{"compound": "rhombohedral P₄S₃ (phosphorus sesquisulfide)", "space_group": "R3m", "method": "r2SCAN+rVV10", "volume [Å³ per atom]": 24.1, "experimental value": "P4S3 (Pnma): volume 24.29 Å³/atom (diffraction)"}
{"compound": "tetragonal CaPb(AsO₄)₂", "space_group": "I4̄m2", "method": "r²SCAN", "volume [Å³ per atom]": 13.0}
{"compound": "NaLiHgO2", "space_group": "Cccm", "method": "r²SCAN", "volume [Å³ per atom]": 17.1}
{"compound": "Ti₃ZnC₂ MAX phase", "method": "GGA-PBEsol", "elastic shear modulus [GPa]": 89.3, "Young's modulus E [GPa]": 225}